LDA gives Ge2Se6Te (C2/m) (ε_biax = -0.8% in the (010) plane) a density of states within about 0.2 eV of the Fermi level of 0.175 states/eV per atom.
r2SCAN+SOC predicts that Gd2Pd6In (P-3m1) (remark: doubtful) has a density of states within about 0.2 eV of the Fermi level of 0.355 states/eV per atom.
SCAN gives C4MoSi2Ta (P3m1) (pressurized to 6 GPa) a density of states within about 0.2 eV of the Fermi level of 0.380 states/eV per atom.
r2SCAN+rVV10 gives Ga4SSe4Te (C2/m) (in the unit cell of Sb4Se4TeS) a density of states within about 0.2 eV of the Fermi level of 0.294 states/eV per atom.
r2SCAN+rVV10 gives WTiS2Se2 (P-6m2) (remark: doubtful: the average over energy may be far from the value at the Fermi level itself, and can even change the other way) a density of states within about 0.2 eV of the Fermi level of 0.422 states/eV per atom.
optB88-vdW predicts that NiSi2Ta2 (P4/mbm) has a density of states within about 0.2 eV of the Fermi level of 0.597 states/eV per atom.
HSE06 gives Ir2Si2Sr (I4/mmm) (+3% axial strain in the [100] direction) a density of states within about 0.2 eV of the Fermi level of 0.202 states/eV per atom.
SOGGA gives GeMn3 (P63/mmc) (pressurized to 16 GPa) a density of states within about 0.2 eV of the Fermi level of 1.332 states/eV per atom, a spin polarisation near the Fermi level of 52.57 % and a largest spin moment on one atom of 1.283 μB. In experiments on GeMn3 (hexagonal, breathing kagome, P63/mmc) at ambient pressure, the ordered moment is 2.2 μB (for Mn, 10 K, polarized neutron diffraction).
LDA (VWN) gives W3Sn (Pm-3n) a density of states within about 0.2 eV of the Fermi level of 0.549 states/eV per atom.
WC predicts that CuPd2Sn4 (R-3m) (ε_biax = +3% in the (11-20) plane, all other strains zero) has a density of states within about 0.2 eV of the Fermi level of 0.406 states/eV per atom, an energy relative to the unstrained cell of 22.95 meV/atom and a mean in-plane stress, positive in tension of 5.311 GPa.
rMS-RPBEl predicts that NiPdTi2 (Pm) has a density of states within about 0.2 eV of the Fermi level of 1.011 states/eV per atom and a mean Fermi velocity of 2.678 10⁵ m/s.
r2SCAN+SOC gives GeNTi2 (P63/mmc) a density of states within about 0.2 eV of the Fermi level of 0.505 states/eV per atom.
AM05 gives MnNbNi2 (I4/mmm) a density of states within about 0.2 eV of the Fermi level of 0.736 states/eV per atom, a mean Fermi velocity of 3.367 10⁵ m/s, a spin polarisation near the Fermi level of -28.76 % and a largest spin moment on one atom of 2.068 μB.
r2SCAN+D3(BJ) gives Hf3Te2 (I4/mmm) (ε_biax = +1.2% in the (001) plane) a density of states within about 0.2 eV of the Fermi level of 0.439 states/eV per atom, an energy relative to the unstrained cell of 5.095 meV/atom and a mean in-plane stress, positive in tension of 2.565 GPa.
LDA predicts that Ti3MoRu3Co (P4mm) (+1% biaxial strain in the (100) plane) has a density of states within about 0.2 eV of the Fermi level of 0.727 states/eV per atom, a spin polarisation near the Fermi level of -13.70 % and a largest spin moment on one atom of 0.907 μB.
HSE06 gives EuGe2Mg2 (I4/mmm) a density of states within about 0.2 eV of the Fermi level of 0.276 states/eV per atom, a spin polarisation near the Fermi level of 32.34 % and a largest spin moment on one atom of 6.720 μB.